Task: estimate the LDA result for NbVC2 in P4/mmm, #123 (1 + 1 superlattice).
Answer: volume 9.8 Å³ per atom

Task: estimate the HSE06 result for SrCaVO3 in P2/c, #13 (2 + 2 superlattice) (remark: not the ground state).
Answer: mean distance from Ca to its 6 nearest neighbours 2.400 Å and mean distance from Sr to its 6 nearest neighbours 2.483 Å

Q: What does LDA give for a free-standing 2D crystal of scandium(III) selenide (two layers, parallel, Se over Se)?
A: The ionization energy is 6.45 eV.

Task: estimate the r2SCAN result for Co4Pt2Cu3Ni3 in Pmc21 (2 + 2 superlattice) (remark: doubtful: it includes the strain energy of another functional's geometry).
Answer: formation energy 0.03 eV per atom

Task: estimate the HSE06 result for Cs2BiSbS4 in R3m, #160 (2 + 2 superlattice).
Answer: volume 29.9 Å³ per atom

Q: What does MACE-MPA-0 (machine-learned potential) give for CsCl-type MnRh?
A: The volume is 14.2 Å³ per atom.
In the lab, it shows a volume of 14.10 Å³/atom (diffraction).

Q: What does r2SCAN give for Ru2P2SeS in Pc, #7 (2 + 2 superlattice)?
A: The electron effective mass is 1.19 electron masses.

Q: What does r2SCAN give for Hg2SeS in P-4m2 (2 + 2 superlattice)?
A: The shear modulus (Hill average) is 13.84 GPa, the Young's modulus (Hill average) is 38.24 GPa, the Poisson's ratio (Hill average) is 0.382, the longitudinal speed of sound in a polycrystal is 3.079 km/s, the transverse speed of sound in a polycrystal is 1.347 km/s and the elastic Debye temperature is 149.3 K.

Q: What does revM06 give for CaBi2O4 in C2/m, #12?
A: The theoretical band gap is 4.24 eV.

Q: What does LAK give for HfTiZr2S2Se6 in Pm, #6 (1 + 1 superlattice) (remark: doubtful)?
A: The electron effective mass is 0.58 electron masses.

Task: estimate the PBEsol result for K2AlRhSeS3 in Cm, #8 (1 + 1 superlattice).
Answer: shear modulus (Hill average) 36.34 GPa, Young's modulus (Hill average) 90.96 GPa, highest zone-centre vibration of the computed cell 362.0 cm⁻¹, Poisson's ratio (Hill average) 0.252, longitudinal speed of sound in a polycrystal 5.324 km/s and transverse speed of sound in a polycrystal 3.068 km/s

Task: estimate the GFN1-xTB (tight binding) result for wurtzite GaAs in P63mc.
Answer: volume 24.1 Å³ per atom
As measured, GaAs (F-43m) has a volume of 22.59 Å³/atom (diffraction).

Task: estimate the r2SCAN result for Y4Ru2Zn2BC in P4/mmm, #123 (1 + 1 superlattice).
Answer: theoretical band gap 0.00 eV

Task: estimate the r2SCAN result for WPt2Co in Ama2, #40.
Answer: volume 14.3 Å³ per atom

Q: What does PBEsol give for HgBiAs in R3m, #160?
A: The density is 9.830 g/cm³, the mean distance to the nearest neighbour is 2.879 Å, the lattice constant a is 4.013 Å, the lattice constant c is 17.60 Å and the mean distance from Bi to its 3 nearest neighbours is 2.823 Å.

Task: estimate the r2SCAN result for VRuNiPt in Pmmm.
Answer: lattice constant a 3.560 Å, lattice constant b 3.726 Å, lattice constant c 3.923 Å, density 12.95 g/cm³, mean distance to the nearest neighbour 2.577 Å and mean distance from Ni to its 12 nearest neighbours 2.644 Å

Task: estimate the PBEsol result for Ta2Mo2CoIrRh2 in Pmmm, #47 (1 + 1 superlattice).
Answer: formation energy -0.30 eV per atom

Q: What does HSE06 give for Hf3Zr3MnInBi in P-6 (1 + 1 superlattice) (remark: doubtful: it includes the strain energy of another functional's geometry)?
A: The formation energy is -0.01 eV per atom.

Task: estimate the MACE-MPA-0 (machine-learned potential) result for La2ZrTiGe2 in P-4m2.
Answer: formation energy -0.65 eV per atom

Q: What does PET-OMat-S (machine-learned potential) give for Ta6FeRu in Amm2, #38 (1 + 1 superlattice)?
A: The volume is 16.7 Å³ per atom.

Task: estimate the PET-OMAD-S (machine-learned potential) result for SrYLuH8 in Pmmm (1 + 1 superlattice).
Answer: volume 13.7 Å³ per atom

Task: estimate the HSE06 result for ZrTiSi2O8 in I-4m2, #119 (1 + 1 superlattice).
Answer: density 4.353 g/cm³, mean distance to the nearest neighbour 1.694 Å, lattice constant a 6.461 Å, lattice constant c 5.907 Å, mean distance from Zr to its 8 nearest neighbours 2.175 Å and mean distance from Ti to its 8 nearest neighbours 2.115 Å

Task: estimate the PBEsol result for Pd2Ga3 in P-3m1, #164.
Answer: density of states within about 0.4 eV of the Fermi level 0.272 states/eV per atom

Q: What does r2SCAN give for LaYMnRh2 in Pmmm, #47 (1 + 1 superlattice)?
A: The formation energy is -0.67 eV per atom.